First-principles data

[GW (G0W0 from PBE)] cubic lanthanum aluminium oxide (Pm-3m), -1% biaxial strain in the (001) plane: calculated Eg = 4.55 eV; vs expt.: unstrained LaAlO3 (perovskite): band gap = 5.6 eV (d-state bandgap)
[PBEsol+U] BaFe2P2Cl2 (C2/m): calculated Eg = 0.00 eV
[hybrid DFT (HSE06)] HgBr (mercury monobromide) (I4/mmm): calculated Eg = 2.76 eV
[HSE06@PBE] orthorhombic tridymite (silicon(IV) oxide) (C222_1): calculated Eg = 7.34 eV; vs expt.: SiO2 (quartz, P3121): band gap = 9.0 eV (approximate)
[hybrid DFT (HSE06)] ordered Sn0.5Ge0.5O (Cmc2_1): calculated Eg = 2.22 eV
[DFT (r2SCAN)] wurtzite AlP (P63mc), at 3 GPa: calculated Eg = 2.27 eV; vs expt.: AlP (phase not stated) at ambient pressure: band gap = 2.45 eV (approximate)
[r²SCAN+rVV10] Ge2Pb9C (P3m1): calculated Eg = 0.00 eV
[DFT-PBEsol] vacancy-ordered double perovskite cesium chlorostannate (Fm-3m), -2% biaxial strain in the (001) plane: calculated Eg = 2.12 eV; vs expt.: unstrained Cs2SnCl6 (Fm-3m): optical gap = 4.89 eV (powder, diffuse reflectance)
[HSE06@PBE] RbInS2 (I-42d): calculated Eg = 2.85 eV
[DFT-PBEsol] SrTiNi2Bi2 (R3m), +1.6% biaxial strain in the (0001) plane: calculated Eg = 0.00 eV
[B3LYP] Cu2InScO4 (P-3m1): calculated Eg = 2.39 eV
[PBE0@PBE] Cs2HgO2 (I4/mmm), +2% biaxial strain in the (001) plane, other dimensions held: calculated Eg = 4.27 eV
[GLLB-SC] LiAsF6 (lithium hexafluoroarsenate(V)) (R-3): calculated Eg = 8.75 eV
[DFT-PBE] ordered SnSe0.5Te0.5 (R-3m), on the lattice of Pb2SeTe: calculated Eg = 0.00 eV
[optB88-vdW] Zr3N2O3 (Cmcm): calculated Eg = 2.74 eV
[rVV10] ordered In0.5Ga0.5S0.5Se0.5 (P-6m2), -2% biaxial strain in the (0001) plane: calculated Eg = 0.84 eV
[DFT (r2SCAN)] PbGeO4 (Cmmm): calculated Eg = 0.00 eV
[HSE06@PBE] HgZn3S4 (Pm), +2% biaxial strain in the (010) plane: calculated Eg = 1.95 eV
[DFT-PBEsol] GaAlSe3 (C2/m): calculated Eg = 0.27 eV
[DFT-PBE] Co2NiSn2S2 (C2/m): calculated Eg = 0.00 eV
[rev-vdW-DF2] SnSSe, atomically thin sheet: calculated Eg = 0.75 eV
[DFT-PBE] Fe3Si (Pm-3m), on the lattice of Fe3Ge: calculated Eg = 0.00 eV; vs expt.: unstrained Fe3Si (Fm-3m): band gap = 0 eV (metallic, no gap)
[rSCAN] AgIn (P4/mmm): calculated Eg = 0.00 eV
[HSE06@PBE] cubic perovskite rubidium trifluorozincate (Pm-3m), +1.5% shear strain between [110] and [001]: calculated Eg = 6.30 eV